Calculated properties

We ran vdW-DF2 on the (100) BaAgF₅ surface in P-1 (t_film = 8.3 Å) and found that its calculated E_g (direct) is 1.086 eV. When a neutral Se vacancy (next to 1 Cu, 2 Sc and 1 Zr) in ScCuZrSe4 in Imma (28-atom cell) is calculated with r²SCAN (remark: doubtful), the total magnetization of the cell is 0.444 Bohr magnetons and the highest spin moment of any atom is 0.091 Bohr magnetons. We ran TASK on substitutional As on the O site (AsO) in TiO₂-II (1 out of 32) and found that its calculated width of the largest electronic gap close to E_F is 1.539 eV and its calculated E_gap (HOMO-LUMO) is 0.360 eV. As measured, TiO2 (Pbcn) has an optical gap of 3.18 eV (nanostructure, roughly, taken as an indirect gap, at an unstated temperature, by EELS and diffuse reflectance, on a nanocrystalline powder). We ran MACE-MPA-0 (machine-learned potential) on Hf substituting for Ti (site 1 of 2) in Ti4Ag3 in I4/mmm (1 in 20) and found that its substitution energy E_sub is 0.02 eV. We ran r²SCAN on the (100) FeIrPt₆ surface in I4/mmm (t_film = 9.6 Å) and found that its magnetic moment per atom is 0.66 μB/atom. We ran r2SCAN+D3(BJ) on an ultrathin sheet of TiCl₂ in Fmm2 (4-layer) and found that its CBM depth below vacuum is 3.42 eV. We ran GGA-PBEsol on ordered InP₀.₇₅As₀.₂₅ in P3m1 (remark: without LO-TO splitting) and found that its highest phonon wavenumber at q = 0 (without LO–TO splitting) is 326 cm^-1. We ran HSE on substitutional Sn on the Se site (SnSe) in 1T-TiSe₂ in P-3m1 (1 out of 18) and found that its density of states N(E) averaged over approximately E_F ± 0.4 eV is 0.314 states/eV per atom. We ran PBE0 on a neutral vacant La site (VLa) in LaTaN₂O in Pbcm (40-site supercell) and found that its calculated width of the largest electronic gap close to E_F is 1.219 eV, its total magnetization of the cell is 3 Bohr magnetons and its highest spin moment of any atom is 0.451 Bohr magnetons. Measurements on undoped LaTaN2O (perovskite) find an optical gap of 2.0 eV (powder, from absorption onset wavelength, diffuse reflectance). We ran GGA-PBEsol on the (100) YPd₃Au₄ surface in I4/mmm (t_film = 4.1 Å) and found that its calculated band-gap energy is 0.00 eV. When TaW₂Mo in F-43m is calculated with rev-vdW-DF2, the density of states N(E) averaged over approximately E_F ± 0.2 eV is 0.424 states/eV per atom and the mean Fermi velocity ⟨v_F⟩ is 7.690 10⁵ m/s. When a neutral vacant In site (VIn) in Zr₂InC in R-3m (52-site supercell) is calculated with r²SCAN, the density of states N(E) averaged over approximately E_F ± 0.4 eV is 0.345 states/eV per atom. We ran HSE on Zr5CoPb3 in P63/mcm and found that its density of states N(E) averaged over approximately E_F ± 0.4 eV is 0.683 states/eV per atom. We ran r²SCAN on substitutional Se on the O site (SeO) (site 2 of 3) in BaSrPtO₃ in C2/m (1 out of 18) and found that its substitution energy E_sub is 2.65 eV. When the (110) surface of Ti5Rh4Pd in P4/mmm (8.2 Å film) is calculated with HSE, the calculated band-gap energy is 0.00 eV. We ran WC on V substituting for Ti (site 2 of 2) in Ca3LaTi4O12 in Pm (1 in 8) and found that its density of states N(E) averaged over approximately E_F ± 0.4 eV is 0.188 states/eV per atom, its spin polarization around the Fermi energy is 36.47 %, its total magnetization of the cell is 2.517 Bohr magnetons and its highest spin moment of any atom is 1.614 Bohr magnetons. We ran GGA-PBEsol on the (110) InGaAsSb surface in P222₁ (t_film = 8.6 Å) and found that its E_surf is 0.47 J/m2. We ran r²SCAN on the (110) ThIrBi surface in F-43m (t_film = 4.8 Å) and found that its ⟨d_NN⟩ is 2.651 Å and its vertical distance between the film's topmost and bottommost nuclei is 3.004 Å. When the (010) In₅AlAs₃Sb₃ surface in Amm2 (t_film = 8.6 Å) is calculated with HSE (remark: doubtful: it includes the strain energy of another functional's geometry), the E_surf is 0.34 J/m2. When Sb substituting for Ge (site 2 of 11) in Ge11Si5 in Cm (9.09% Sb) is calculated with DFT-LDA, the calculated E_gap (HOMO-LUMO) is 0.000 eV. We ran r²SCAN on substitutional Sn on the Ga site (SnGa) in Ag₂Ga₂Se₃Te in C2 (1 out of 8) and found that its substitution energy E_sub is 1.43 eV. When Fe substituting for Nb (site 2 of 2) in HfNb2Si2C5 in Cm (1 in 6) is calculated with GGA-PBEsol, the density of states N(E) averaged over approximately E_F ± 0.4 eV is 0.343 states/eV per atom, the spin polarization around the Fermi energy is -14.40 %, the total magnetization of the cell is 3.351 Bohr magnetons and the highest spin moment of any atom is 2.452 Bohr magnetons. We ran GGA-PBEsol on a neutral vacant Ca site (VCa) in Ca₂AsI in R-3m (28-site supercell) and found that its total magnetization of the cell is 2 Bohr magnetons and its highest spin moment of any atom is 0.331 Bohr magnetons. We ran r²SCAN on the (10-10) surface of Cr3Fe3GeAs2 in P-62m (5.1 Å film) and found that its magnetic moment per atom is 2.10 μB/atom. When the (110) Sc₃Zr surface in P4/mmm (t_film = 9.0 Å) is calculated with HSE (remark: doubtful: it includes the strain energy of another functional's geometry), the E_surf is 1.21 J/m2. When substitutional P on the O site (PO) (3-fold site) in orthorhombic CuGeO₃ in Pmma (1 out of 24) is calculated with HSE06+D3(BJ) (remark: not the ground state), the highest spin moment of any atom is 0.760 Bohr magnetons. We ran HSE on MgSc₂Pd₄Sn in R-3m (remark: doubtful: it includes the strain energy of another functional's geometry) and found that its enthalpy of formation is -1.03 eV atom⁻¹. We ran MS-PBEl on the (100) ordered Mg₀.₅Cd₀.₅S surface in Pna2₁ (t_film = 7.1 Å) (remark: doubtful: it includes the strain energy of another functional's geometry) and found that its E_surf is 0.40 J/m2. We ran OFR2 on Pt9ZnIn2 in P4/mmm and found that its density of states N(E) averaged over approximately E_F ± 0.4 eV is 0.727 states/eV per atom. When the (110) ZrCd surface in P4/nmm (t_film = 8.7 Å) is calculated with DFT-LDA (remark: doubtful: it includes the strain energy of another functional's geometry), the E_surf is 1.53 J/m2. We ran MACE-MPA-0 (machine-learned potential) on Sc₆BiSb₃Te₂ in C2 and found that its Voigt–Reuss–Hill shear modulus is 38.80 GPa, its Young's modulus E in the Hill approximation is 96.28 GPa, its highest Γ-point phonon frequency of the simulation cell is 198.7 cm^-1, its energy relative to the composition-weighted average of Sc₃Sb₂Te and Sc₃Bi₂Te in their C2/c forms is 0.351 meV/atom, its Hill-averaged Poisson ratio is 0.241 and its polycrystalline longitudinal sound velocity is 4.402 km s⁻¹. When the (11-20) Zr₂VC surface in P6₃/mmc (t_film = 8.0 Å) is calculated with GGA-PBEsol, the density of states N(E) averaged over approximately E_F ± 0.2 eV is 0.943 states/eV per atom and the highest spin moment of any atom is 0.000 Bohr magnetons.